DFT results

Within r2SCAN, LiCaBe2Si2 in P-3m1 is found to have a mass per unit volume of 2.18 g/cm³, a ΔE vs. competing phases of 90 meV per atom, an energy of cohesion of 3.65 eV/atom and a density of states at the Fermi energy of 0.34 per eV per atom.

Within r2SCAN, ordered PtSn₀.₅Si₀.₅ in P2₁/m is found to have an atomic volume of 17.7 Å3/atom.

Within HSE06, cubic perovskite thallium cadmium chloride is found to have a calculated Eg^dir of 4.32 eV.

Within an optimally tuned hybrid (PBE-based, with a spin-orbit correction), lanthanum oxytelluride (La₂O₂Te) in I4/mmm is found to have an excess of the minimum direct energy gap over Eg as predicted by the optimally tuned hybrid of 0.18 eV.

MnGaRuO₆ in P4₂nm was studied in r2SCAN, where its ΔHf equals -1.64 eV/atom.

Within HSE06, indium monoselenide (InSe) in C2/m is found to have a calculated Eg of 1.63 eV. In the lab, InSe (R3m) shows a band gap of 1.35 eV (at an unstated temperature, from exciton peaks in transmission).

Cs₂C₂O₅ in P2₁ was studied in r2SCAN, where its magnetization M equals 0.00 μ_B/atom.

BaMg₂P₂ in P3̄m1 was studied in r2SCAN, where its rigidity modulus equals 41 GPa and its Young modulus equals 98 GPa.

Within HSEsol, NaLaSe₂ in R3̄m is found to have a calculated Eg of 2.77 eV.

Mn₄Fe₂As₃ in Amm2 was studied in PBE, where its site magnetic moment (max.) equals 3.02 Bohr magnetons, its magnetic polarization J equals 1.32 T, its magnitude of the spin polarization at the Fermi level equals 33 % and its energy advantage of parallel spin alignment over the best alternative arrangement equals 17 meV per magnetic atom.

cesium hexachlorotantalate(V) (CsTaCl₆) in P312 was studied in r2SCAN, where its ΔHf equals -1.80 eV/atom. Experimentally, CsTaCl6 (phase not stated) has a formation enthalpy of -1410 kJ/mol (single crystal, 298 K).

Within r2SCAN, Mn3Cu4Au2Al3 in P-3m1 is found to have a site magnetic moment (max.) of 3.86 Bohr magnetons, a magnetic polarization J of 0.82 T, a magnitude of the spin polarization at the Fermi level of 23 % and an energy advantage of parallel spin alignment over the best alternative arrangement of 50 meV per magnetic atom.